DFT results

Q: What does r2SCAN give for Sm2O3 (space group P63) (remark: 4f moments left out)?
A: The magnetic moment per atom is 0.00 Bohr magnetons per atom.

Q: What does r2SCAN give for calcium aluminum silicon nitride (CaAlSiN3) (space group P2_1, No. 4)?
A: The magnetic moment per atom is 0.00 Bohr magnetons per atom.

Q: What does PBE give for Cr5F14 (space group P4/m)?
A: The calculated VBM–CBM gap is 0.92 eV.

Task: estimate the r2SCAN+rVV10 result for CuTe2I (space group P21/c).
Answer: ΔHf -0.14 eV atom⁻¹

Q: What does r2SCAN+U give for KNa2Ni3O6 (space group C2/m, No. 12)?
A: The V/N is 10.6 Å^3/atom.

Q: What does vdW-DF-cx give for La2GeBr2 (space group R-3m, No. 166)?
A: The ΔHf is -1.52 eV atom⁻¹.

Q: What does PBE give for MnPtBi (space group F-43m)?
A: The ΔHf is -0.13 eV atom⁻¹.

Q: What does r2SCAN+U+rVV10 give for MnNbCl6 (space group R3, No. 146)?
A: The calculated density is 3.01 g/cm3 and the formation energy ΔEcp relative to the most competing phases is 41 meV per atom.

Task: estimate the r2SCAN result for Cu2MgO4 (space group I41/a).
Answer: ΔHf -1.28 eV atom⁻¹

Task: estimate the r2SCAN result for CuBe4Al (space group F-43m, No. 216).
Answer: magnetic moment per atom 0.00 Bohr magnetons per atom

Q: What does r2SCAN give for Ta4FeGe (space group P4/mcc, No. 124)?
A: The V/N is 16.3 Å^3/atom.

Q: What does HSE06 give for copper(II) metasilicate (CuSiO3) (space group Pmma, No. 51)?
A: The calculated Eg^dir is 4.56 eV.
Measurements on CuSiO3 (dehydrated dioptase, R-3) find a band gap of 3.52 eV (powder, 300 K, UV-VIS reflectance).